First-principles data

Calculations on a substitutional lutetium impurity at the niobium site in fergusonite lanthanum orthoniobate (1 in 4) with r2SCAN+rVV10 yield a calculated largest gap near E_F of 3.475 eV and a calculated gap between the highest occupied and lowest unoccupied levels of 0.427 eV. Measurements on undoped LaNbO4 (monoclinic fergusonite, C2/c) find a band gap of 4.35 eV (powder, UV-vis diffuse reflectance).
With HSE06+D3(BJ), we obtain for neutral gold on the gallium site (next to 1 Au and 4 Te) in AuGaTe2 [P1, triclinic] (32-atom cell) a calculated largest gap near E_F of 0.582 eV and a calculated gap between the highest occupied and lowest unoccupied levels of 0.141 eV.